First-principles data

| formula | space group | system | theory | remark | result | experiment |
|---|---|---|---|---|---|---|
| AsPF₁₀ | P1̄, No. 2 | - | PBE0@PBE | - | theoretical minimum direct energy gap 7.317 eV | - |
| GeSiO₄ | C2, No. 5 | - | PBEsol | - | lattice constant a 5.116 angstrom; b lattice parameter 8.684 angstrom; length of lattice vector c 8.467 angstrom; lattice parameter β (conventional cell) 93.35 ° | - |
| FeLiPO₄ | R3̄, No. 148 | +4.5% biaxial strain parallel to (0001), zero out-of-plane strain | LDA+U | not the ground state | magnetization M 0.00 μB/atom | unstrained FeLiPO4 (orthorhombic olivine, Pnma): saturation moment per atom 0.6286 μB (single crystal, in a saturating field, 5 K, pulsed-field magnetization) |
| Nb₂TaAsO₁₀ | Pm, No. 6 | - | PET-OMat-S (machine-learned potential) | without LO-TO splitting | highest phonon wavenumber at q = 0 (without LO–TO splitting) 977 cm⁻¹ | - |
| Ge3Si3N8 | P-6 | -1% biaxial strain in the (0001) plane | HSE06@PBE | - | theoretical band-gap energy 4.87 eV | - |
| GeSi₂ | Cm, No. 8 | ε_[010] = +1%, uniaxial | PBEsol | - | lattice constant a 20.17 angstrom; b lattice parameter 3.934 angstrom; length of lattice vector c 6.721 angstrom; theoretical density 3.399 g/cm^3; average distance from each atom to its closest neighbor 2.373 angstrom; shortest Ge–X distance (X in the first shell) 2.375 angstrom | - |
| TiNbO4 | Cmmm | - | LDA | - | near-Fermi-level density of states (DOS, window half-width ≈ 0.2 eV) 0.588 states/eV per atom | - |
| Al₅P₄As | I4̄, No. 82 | biaxial ε∥ = -3%, (001) plane | PBE | - | directional harmonic mean hole mass ⟨1/mh*⟩⁻¹ 0.334 m₀ | - |
| Pd₂Co₅Ni | P3m1, No. 156 | biaxial ε∥ = -1.5%, (0001) plane | EAM (force field) | - | volume 12.0 Å^3/atom | - |
| TaMoCo2Al4 | Pmm2 | - | PBE | not the ground state | theoretical band-gap energy 0.00 eV | - |
| GeSi₃O₈ | C2/m, No. 12 | - | WC | doubtful: it includes the strain energy of another functional's geometry | formation energy -2.45 eV/atom | - |
| SnTiSe₄ | - | isolated sheet, biaxially strained in plane by +4.8% | PBE | - | energy difference ΔE with respect to the unstrained lattice 35.48 meV atom⁻¹; average in-plane stress (tensile positive) 2.707 N/m | - |
| Zn4HgTe5 | Imm2 | - | LDA | - | lowest zone-centre optic mode frequency (negative when imaginary) 27.99 cm⁻¹ | - |
| In₂Sb₂Se₃Te₃ | Cm, No. 8 | - | rev-vdW-DF2 | - | volume 29.9 Å^3/atom | - |
| Sc2InN3 | C2/m | - | LDA | - | directional harmonic mean hole mass ⟨1/mh*⟩⁻¹ 0.427 m₀ | - |
| NiRuGe₂ | P2₁/m, No. 11 | biaxial ε∥ = +2.4%, (001) plane | LDA | - | volume 14.0 Å^3/atom | - |
| CaCu2O2 | I41/amd | +2% biaxial strain in the (001) plane | PBE | - | lattice constant a 5.445 angstrom; length of lattice vector c 9.375 angstrom; theoretical density 4.760 g/cm^3; average distance from each atom to its closest neighbor 1.935 angstrom; shortest Cu–X distance (X in the first shell) 1.856 angstrom; distance from Cu to its farthest first-shell neighbor 1.856 angstrom | - |
| TaHfZr₂Ge₄ | Pmmm, No. 47 | biaxial ε∥ = +1%, (010) plane | PBE | - | distance from Zr to its farthest first-shell neighbor 2.773 angstrom; strain perpendicular to the (010) plane -0.815 % | - |
| Pd3Ni4 | R3m | no spin | PBEsol | - | total energy relative to the FM-initialised calculation 64.58 meV per Ni atom | - |
| SnHfO₄ | P2/c, No. 13 | - | PBEsol | doubtful: it includes the strain energy of another functional's geometry | formation energy -2.71 eV/atom | - |
| In4GaPAs4 | I4mm | +0.75% biaxial strain in the (001) plane | PBE | - | lattice constant a 4.021 angstrom; length of lattice vector c 28.19 angstrom; theoretical density 6.262 g/cm^3; average distance from each atom to its closest neighbor 2.739 angstrom; shortest As–X distance (X in the first shell) 2.690 angstrom; distance from As to its farthest first-shell neighbor 3.003 angstrom | - |
| Ga2BC2 | I4/mmm | - | PET-OMAD-S (machine-learned potential) | without LO-TO splitting | highest phonon wavenumber at q = 0 (without LO–TO splitting) 1522 cm⁻¹ | - |
| L12 Au3Ag | Pm-3m | - | LDA | - | formation energy -0.05 eV/atom | - |
| MoWS₄ | - | isolated sheet, biaxially strained in plane by -0.75% | r2SCAN | - | theoretical band-gap energy 1.90 eV | - |